{"compound": "TiSn2V2S6", "space_group": "C2/m, #12", "method": "DFT-r2SCAN", "net magnetization [μB/atom]": 0.00}
{"compound": "Sc6Cu2Ag", "space_group": "Immm, #71", "method": "DFT-r2SCAN", "net magnetization [μB/atom]": 0.05}
{"compound": "HgRu2O6", "space_group": "P-31m, #162", "method": "DFT-r2SCAN", "net magnetization [μB/atom]": 0.00}
{"compound": "Ba2BiAmO6", "space_group": "C2/m, #12", "method": "DFT-r2SCAN", "net magnetization [μB/atom]": 0.00}
{"compound": "NbFe2Pt8", "space_group": "C2/m, #12", "method": "DFT-r2SCAN", "net magnetization [μB/atom]": 0.74}
{"compound": "Ca3PaNp2N6", "space_group": "C2/m, #12", "method": "DFT-r2SCAN", "net magnetization [μB/atom]": 0.58}
{"compound": "monoclinic double perovskite Lu2NiMnO6", "method": "r2SCAN+U", "net magnetization [μB/atom]": 0.50, "expt.": "saturation moment per atom 0.52 μB (2.5 K, magnetometry)"}
{"compound": "LaYBi", "space_group": "P4/nmm, #129", "method": "r2SCAN+rVV10", "net magnetization [μB/atom]": 0.03}
{"compound": "Ti6NbZn", "space_group": "P4/mmm, #123", "method": "DFT-r2SCAN", "net magnetization [μB/atom]": 0.45}
{"compound": "TiRuC", "space_group": "P-62m, #189", "method": "DFT-r2SCAN", "net magnetization [μB/atom]": 0.03}
{"compound": "CuGa2S4", "space_group": "P-42m, #111", "method": "DFT-r2SCAN", "net magnetization [μB/atom]": 0.00}
{"compound": "ThPuP2", "space_group": "R-3m, #166", "method": "DFT-r2SCAN", "net magnetization [μB/atom]": 0.00}
{"compound": "TiCoNi", "space_group": "P-3m1", "method": "DFT-r2SCAN", "net magnetization [μB/atom]": 0.38}
{"compound": "CsMnScSe3", "space_group": "Cmcm, #63", "method": "r2SCAN+rVV10", "net magnetization [μB/atom]": 0.00}
{"compound": "HfFeSb", "space_group": "P-62m, #189", "method": "DFT-r2SCAN", "net magnetization [μB/atom]": 0.00}
{"compound": "Fe2Pt2O7", "space_group": "Fd-3m, #227", "method": "r2SCAN+U", "net magnetization [μB/atom]": 0.00}
{"compound": "Rb3KMg2F9", "space_group": "P-3m1, #164", "method": "DFT-r2SCAN", "net magnetization [μB/atom]": 0.07}
{"compound": "Sc5Fe2Au", "space_group": "I4/mcm, #140", "method": "DFT-r2SCAN", "net magnetization [μB/atom]": 0.20}
{"compound": "CsTl2CuBr5", "space_group": "I422, #97", "method": "r2SCAN+U+rVV10", "net magnetization [μB/atom]": 0.00}
{"compound": "Ti2FeCoPt2Al2", "space_group": "P-4m2, #115", "method": "DFT-r2SCAN", "net magnetization [μB/atom]": 0.03}
{"compound": "Ti6In2C", "space_group": "Fm-3m, #225", "method": "DFT-r2SCAN", "net magnetization [μB/atom]": 0.59}
{"compound": "Tl2IrBr2Cl4", "space_group": "C2/m, #12", "method": "r2SCAN+rVV10", "net magnetization [μB/atom]": 0.11}
{"compound": "LiSrVF6", "space_group": "P312, #149", "method": "r2SCAN+U", "net magnetization [μB/atom]": 0.22}
{"compound": "CsYMnS3", "space_group": "Cmcm, #63", "method": "r2SCAN+rVV10", "net magnetization [μB/atom]": 0.00}